## C14 Laves phase Fe$_{2}$Ti, -0.8% (0001) biaxial strain
DFT-LDA results
cell parameter a: 4.550 angstrom
c-axis lattice parameter: 7.607 angstrom
ρ$_{calc}$: 7.770 g/cm3
average nearest-neighbor distance ⟨d$_{NN}$⟩: 2.388 angstrom
d$_{min}$(Ti–first shell): 2.671 angstrom
maximum distance from Ti to its first-shell neighbors: 2.813 angstrom
lab value: unstrained Fe2Ti (MgZn2 type, P63/mmc): a = 4.777, c = 7.807 Å (64.6 at% Fe)

## monoclinic ordered In$_{0.25}$Al$_{0.75}$N (Cm, no. 8), +3% axial strain in the [010] direction
DFT (r2SCAN) results
cell parameter a: 11.69 angstrom
lattice parameter b: 3.298 angstrom
c-axis lattice parameter: 5.520 angstrom
ρ$_{calc}$: 4.439 g/cm3
average nearest-neighbor distance ⟨d$_{NN}$⟩: 1.922 angstrom
d$_{min}$(N–first shell): 1.857 angstrom

## tetragonal SnTiBa$_{2}$O$_{6}$ (P4/mmm, no. 123)
DFT (PBEsol) results
cell parameter a: 5.732 angstrom
c-axis lattice parameter: 4.073 angstrom
ρ$_{calc}$: 6.667 g/cm3
average nearest-neighbor distance ⟨d$_{NN}$⟩: 2.169 angstrom
d$_{min}$(Sn–first shell): 2.037 angstrom
maximum distance from Sn to its first-shell neighbors: 2.082 angstrom

## hexagonal MnTe (P6$_{3}$/mmc, no. 194), +2% (0001) biaxial strain
DFT (PBEsol) results
cell parameter a: 4.050 angstrom
ρ$_{calc}$: 7.007 g/cm3
average nearest-neighbor distance ⟨d$_{NN}$⟩: 2.790 angstrom
d$_{min}$(Mn–first shell): 2.790 angstrom
ε$_{zz}$ (z normal to the (0001) plane): -1.614 %
lab value: unstrained MnTe (NiAs type, P63/mmc): a = 4.12, c = 6.7 Å (composition may deviate from nominal); unstrained MnTe (hexagonal, P63/mmc): density 6.2 g/cm³

## K6IrCrF12 (R-3m), at 4 GPa
DFT (PBE) results
cell parameter a: 6.157 angstrom
c-axis lattice parameter: 30.08 angstrom
ρ$_{calc}$: 3.566 g/cm3
average nearest-neighbor distance ⟨d$_{NN}$⟩: 2.221 angstrom
d$_{min}$(Cr–first shell): 1.905 angstrom
maximum distance from Cr to its first-shell neighbors: 1.905 angstrom

## SrLu2MnF10 (I4/mmm)
PBE+U results
cell parameter a: 7.981 angstrom
c-axis lattice parameter: 11.30 angstrom

## orthorhombic NiCoGeSi (Pmmm, no. 47), under 3 GPa
DFT (PBEsol) results
cell parameter a: 2.802 angstrom
lattice parameter b: 4.016 angstrom
c-axis lattice parameter: 4.019 angstrom
ρ$_{calc}$: 8.018 g/cm3
average nearest-neighbor distance ⟨d$_{NN}$⟩: 2.448 angstrom
d$_{min}$(Ge–first shell): 2.448 angstrom

## trigonal ordered Sn$_{0.2}$Si$_{0.8}$C (P3m1, no. 156)
DFT (PBEsol) results
cell parameter a: 3.179 angstrom
c-axis lattice parameter: 13.07 angstrom
ρ$_{calc}$: 4.227 g/cm3
average nearest-neighbor distance ⟨d$_{NN}$⟩: 1.904 angstrom
d$_{min}$(Sn–first shell): 2.051 angstrom
maximum distance from Sn to its first-shell neighbors: 2.187 angstrom

## rhombohedral AlInMgO$_{4}$ (R3m, no. 160), +1.6% (0001) biaxial strain
DFT (PBEsol) results
cell parameter a: 3.338 angstrom
c-axis lattice parameter: 24.83 angstrom
ρ$_{calc}$: 4.785 g/cm3
average nearest-neighbor distance ⟨d$_{NN}$⟩: 1.948 angstrom
d$_{min}$(Al–first shell): 1.844 angstrom
maximum distance from Al to its first-shell neighbors: 1.927 angstrom

## hexagonal Co$_{9}$Mg$_{2}$Sr (P6$_{3}$/mmc, no. 194)
DFT (PBE) results
cell parameter a: 4.976 angstrom
c-axis lattice parameter: 15.65 angstrom

## tetragonal Sn$_{2}$Au (I4/mmm, no. 139)
DFT (PBEsol) results
cell parameter a: 3.263 angstrom
c-axis lattice parameter: 12.92 angstrom
ρ$_{calc}$: 10.49 g/cm3
average nearest-neighbor distance ⟨d$_{NN}$⟩: 2.982 angstrom
d$_{min}$(Au–first shell): 2.982 angstrom
maximum distance from Au to its first-shell neighbors: 3.263 angstrom
lab value: Sn2Au (Pbca): density 10.168 g/cm³ (296.9 K, specific gravity of alloy at this composition)

## trigonal Zr$_{2}$HfN$_{3}$ (P$\bar{3}$m1, no. 164), -2.4% axial strain in the [11$\bar{2}$0] direction
DFT (r2SCAN) results
cell parameter a: 3.216 angstrom
c-axis lattice parameter: 15.99 angstrom
ρ$_{calc}$: 9.482 g/cm3
average nearest-neighbor distance ⟨d$_{NN}$⟩: 2.250 angstrom
d$_{min}$(Hf–first shell): 2.219 angstrom
maximum distance from Hf to its first-shell neighbors: 2.251 angstrom

## V$_{3}$GeSe$_{8}$, nanosheet
DFT (PBE) results
cell parameter a: 7.006 angstrom
lattice parameter b: 12.10 angstrom
average nearest-neighbor distance ⟨d$_{NN}$⟩: 2.507 angstrom
geometric thickness (center to center of the outermost atoms): 3.053 angstrom
d$_{min}$(Se–first shell): 2.494 angstrom
maximum distance from Se to its first-shell neighbors: 2.590 angstrom

## monoclinic V$_{4}$Pb$_{2}$O$_{9}$F$_{2}$ (C2/m, no. 12)
PBE+U results
cell parameter a: 14.75 angstrom
lattice parameter b: 3.890 angstrom
c-axis lattice parameter: 10.14 angstrom
lattice parameter β (conventional cell): 132.6 degrees

## triclinic MnAgPO$_{4}$ (P$\bar{1}$, no. 2)
PBE+U results
cell parameter a: 5.983 angstrom
lattice parameter b: 6.654 angstrom
c-axis lattice parameter: 9.813 angstrom
lab value: a = 5.695 Å (single crystal, single-crystal X-ray diffraction, on the paper's own axes)

## hexagonal ordered Ge$_{1.5}$Si$_{1.5}$N$_{4}$ (P$\bar{6}$, no. 174)
DFT (PBEsol) results
cell parameter a: 7.864 angstrom
c-axis lattice parameter: 3.006 angstrom
ρ$_{calc}$: 4.272 g/cm3
average nearest-neighbor distance ⟨d$_{NN}$⟩: 1.772 angstrom

## monoclinic Ni$_{2}$VB$_{12}$ (C2/c, no. 15)
DFT (PBE) results
cell parameter a: 12.38 angstrom
lattice parameter b: 5.554 angstrom
c-axis lattice parameter: 7.909 angstrom
lattice parameter β (conventional cell): 122.5 degrees

## tetragonal MnCrTl$_{2}$Cl$_{6}$ (P4/mmm, no. 123)
DFT (PBE) results
cell parameter a: 5.036 angstrom
c-axis lattice parameter: 9.962 angstrom
ρ$_{calc}$: 4.787 g/cm3
average nearest-neighbor distance ⟨d$_{NN}$⟩: 2.692 angstrom
d$_{min}$(Tl–first shell): 3.489 angstrom
maximum distance from Tl to its first-shell neighbors: 3.595 angstrom

## trigonal Sn$_{3}$HfS$_{2}$Se$_{6}$ (P3m1, no. 156)
PBE+D3(BJ) results
cell parameter a: 3.770 angstrom
c-axis lattice parameter: 23.97 angstrom
ρ$_{calc}$: 6.036 g/cm3
average nearest-neighbor distance ⟨d$_{NN}$⟩: 2.668 angstrom
d$_{min}$(Sn–first shell): 2.616 angstrom
maximum distance from Sn to its first-shell neighbors: 2.712 angstrom

## rhombohedral Li$_{5}$NCl$_{2}$ (R$\bar{3}$m, no. 166), under 6 GPa
DFT (PBEsol) results
cell parameter a: 3.482 angstrom
c-axis lattice parameter: 27.01 angstrom
ρ$_{calc}$: 2.101 g/cm3
average nearest-neighbor distance ⟨d$_{NN}$⟩: 2.102 angstrom
d$_{min}$(Li–first shell): 1.856 angstrom
maximum distance from Li to its first-shell neighbors: 2.441 angstrom

## rhombohedral RuBiO$_{3}$ (R3c, no. 161), +0.75% axial strain in the [0001] direction
DFT (PBE) results
cell parameter a: 5.786 angstrom
c-axis lattice parameter: 12.84 angstrom
ρ$_{calc}$: 9.586 g/cm3
average nearest-neighbor distance ⟨d$_{NN}$⟩: 2.130 angstrom
d$_{min}$(O–first shell): 2.067 angstrom
maximum distance from O to its first-shell neighbors: 2.078 angstrom

## hexagonal close-packed Sn, under 1.5 GPa
DFT (PBE) results
cell parameter a: 3.376 angstrom
c-axis lattice parameter: 5.424 angstrom
ρ$_{calc}$: 7.362 g/cm3
average nearest-neighbor distance ⟨d$_{NN}$⟩: 3.340 angstrom
d$_{min}$(Sn–first shell): 3.340 angstrom
maximum distance from Sn to its first-shell neighbors: 3.376 angstrom
lab value: Sn (phase not stated) at ambient pressure: density 7.3 g/cm³ (293 K, higher of two allotrope values)

## rhombohedral BiNa$_{2}$SbO$_{6}$ (R3, no. 146), -1% (0001) biaxial strain
DFT (PBE) results
cell parameter a: 5.478 angstrom
c-axis lattice parameter: 16.34 angstrom
ρ$_{calc}$: 5.545 g/cm3
average nearest-neighbor distance ⟨d$_{NN}$⟩: 2.100 angstrom
d$_{min}$(Bi–first shell): 2.121 angstrom
maximum distance from Bi to its first-shell neighbors: 2.160 angstrom

## monoclinic Cs$_{2}$Ge$_{2}$Cl$_{3}$Br$_{3}$ (Cm, no. 8), -1.2% (001) biaxial strain
DFT-LDA results
cell parameter a: 7.407 angstrom
lattice parameter b: 7.387 angstrom
c-axis lattice parameter: 10.58 angstrom
ρ$_{calc}$: 4.343 g/cm3
average nearest-neighbor distance ⟨d$_{NN}$⟩: 2.749 angstrom
d$_{min}$(Cs–first shell): 3.603 angstrom

## monoclinic ZrCrAgSe$_{4}$ (P2/m, no. 10)
DFT (PBE) results
cell parameter a: 6.424 angstrom
lattice parameter b: 3.764 angstrom
c-axis lattice parameter: 6.813 angstrom
ρ$_{calc}$: 5.716 g/cm3
average nearest-neighbor distance ⟨d$_{NN}$⟩: 2.630 angstrom
lattice parameter β (conventional cell): 91.13 degrees

## tetrataenite (FeNi), under 9 GPa
DFT (PBEsol) results
cell parameter a: 2.431 angstrom
c-axis lattice parameter: 3.499 angstrom
ρ$_{calc}$: 9.200 g/cm3
average nearest-neighbor distance ⟨d$_{NN}$⟩: 2.431 angstrom
d$_{min}$(Ni–first shell): 2.431 angstrom
maximum distance from Ni to its first-shell neighbors: 2.453 angstrom
lab value: FeNi (tetrataenite, P4/mmm) at ambient pressure: density 8.275 g/cm³ (calculated from cell); FeNi (tetrataenite, tetraauricupride type, P4/mmm) at ambient pressure: a = 2.533, c = 3.582 Å (primitive tetragonal cell, Z=1)

## tetragonal Sn$_{3}$ZnO$_{4}$ (P4mm, no. 99), under 6 GPa
r²SCAN+rVV10 results
cell parameter a: 3.764 angstrom
c-axis lattice parameter: 8.402 angstrom
ρ$_{calc}$: 6.771 g/cm3
average nearest-neighbor distance ⟨d$_{NN}$⟩: 2.106 angstrom
d$_{min}$(Sn–first shell): 2.175 angstrom
maximum distance from Sn to its first-shell neighbors: 2.219 angstrom

## monoclinic ordered Ge$_{0.5}$Si$_{0.5}$O$_{2}$ (P2/c, no. 13)
DFT (PBE) results
cell parameter a: 4.252 angstrom
lattice parameter b: 5.248 angstrom
c-axis lattice parameter: 4.673 angstrom
ρ$_{calc}$: 5.247 g/cm3
average nearest-neighbor distance ⟨d$_{NN}$⟩: 1.802 angstrom
lattice parameter β (conventional cell): 91.42 degrees

## NbZr2O6 (P-3m1)
DFT (r2SCAN) results
cell parameter a: 3.573 angstrom
c-axis lattice parameter: 8.757 angstrom
ρ$_{calc}$: 6.368 g/cm3
average nearest-neighbor distance ⟨d$_{NN}$⟩: 2.173 angstrom
d$_{min}$(Zr–first shell): 2.194 angstrom
maximum distance from Zr to its first-shell neighbors: 2.221 angstrom

## rhombohedral ZrHfCN (R3m, no. 160), -2.4% (0001) biaxial strain
DFT (PBEsol) results
cell parameter a: 3.163 angstrom
c-axis lattice parameter: 16.13 angstrom
ρ$_{calc}$: 10.54 g/cm3
average nearest-neighbor distance ⟨d$_{NN}$⟩: 2.255 angstrom
d$_{min}$(Zr–first shell): 2.273 angstrom
maximum distance from Zr to its first-shell neighbors: 2.297 angstrom

## AlCu (R-3m), +1.5% uniaxial strain along [0001]
DFT (PBE) results
cell parameter a: 2.771 angstrom
c-axis lattice parameter: 12.56 angstrom
ρ$_{calc}$: 5.399 g/cm3
average nearest-neighbor distance ⟨d$_{NN}$⟩: 2.635 angstrom
d$_{min}$(Al–first shell): 2.635 angstrom
maximum distance from Al to its first-shell neighbors: 2.771 angstrom
lab value: unstrained AlCu (η, C2/m): density 5.31 g/cm³

## monoclinic PtSnS$_{4}$ (C2/m, no. 12), -1.5% axial strain in the [001] direction
PBE+D3(BJ) results
cell parameter a: 12.89 angstrom
lattice parameter b: 3.618 angstrom
c-axis lattice parameter: 12.26 angstrom
ρ$_{calc}$: 5.892 g/cm3
average nearest-neighbor distance ⟨d$_{NN}$⟩: 2.437 angstrom
d$_{min}$(Sn–first shell): 2.542 angstrom